Compound & Symmetry & System & Theory & Remark & Result & experiment \\
\hline
Se3 Ta2 & P2$_{1}$/m, #11 & - & r²SCAN & - & density 9.754 g/cm³; mean distance to the nearest neighbour 2.576 Å; lattice constant a 6.623 Å; lattice constant b 3.427 Å; lattice constant c 9.278 Å; β of the conventional cell 104.5 ° & density = 10.04 g/cm³ (Mo2S3 type, X-ray density, X-ray diffraction), a = 6.495, b = 3.408, c = 9.206 Å (cell quoted from ICSD 42982, on the paper's own axes) \\
Hf2 K1 O6 Sc1 & Pmm2, #25 & - & MACE-MPA-0 (machine-learned potential) & - & volume 14.1 Å³ per atom & - \\
Cd2 O6 Sn1 Ti1 & R3, #146 & +2% equibiaxial strain in (0001) & PBEsol & - & energy relative to the unstrained cell 8.981 meV/atom; mean in-plane stress, positive in tension 5.968 GPa & - \\
Hf2Si6C7Ge & P3m1 & - & optB88-vdW & - & density of states within about 0.4 eV of the Fermi level 0.101 states/eV per atom & - \\
fluorite-type CoSi2 & Fm-3m & +0.75% biaxial strain in the (001) plane & PBEsol & - & density of states within about 0.2 eV of the Fermi level 0.341 states/eV per atom; mean Fermi velocity 7.457 10⁵ m/s; energy relative to the unstrained cell 0.979 meV/atom & - \\
Hg1 Li4 Pb1 Rh2 & R3m, #160 & - & MACE-MPA-0 (machine-learned potential) & - & bulk modulus 66 GPa & - \\
Si7 Sn1 & P3m1, #156 & +1% equibiaxial strain in (0001) & r²SCAN & - & strain normal to the (0001) plane -0.334 % & - \\
Ba1 Fe2 P3 & P$\bar{1}$, #2 & - & PBE & - & lattice constant a 5.405 Å; lattice constant b 8.600 Å; lattice constant c 11.03 Å & - \\
3C-SiC & F-43m & - & LDA & - & calculated smallest direct gap 4.541 eV & smallest direct gap = 6.0 eV (cubic, 300 K) \\
B3 Ga2 In1 N6 & P3m1, #156 & - & PBE+D3(BJ) & - & volume 10.9 Å³ per atom & - \\
In1 Mo1 S8 Si1 Y1 & I$\bar{4}$m2, #119 & - & LDA & doubtful & density of states within about 0.4 eV of the Fermi level 0.307 states/eV per atom & - \\
Cd1 Hg1 S4 Zn2 & Cm, #8 & -3.6% equibiaxial strain in (010) & PBE & - & calculated band gap 0.88 eV & - \\